Simulation summary

| Crystal | Symmetry | Case | experimental value | Method | Result |
|---|---|---|---|---|---|
| BiLa₃Te₂ | No. 65 | (010) face | - | r2SCAN | WF 3.05 eV |
| Ag5Zn4 | I4/mmm | (211) surface | - | r2SCAN | WF 4.37 eV |
| CaAu2Zn3 | P6/mmm | - | - | r2SCAN | volume 18.3 Å3/atom |
| chalcopyrite MgSiP2 | I-42d | - | band gap 2.34 eV (chalcopyrite, UV-vis-NIR transmittance) | QSGW with the vertex | bandgap Eg (QSGW + vertex) 2.35 eV; vertex-corrected QSGW direct band gap 2.35 eV |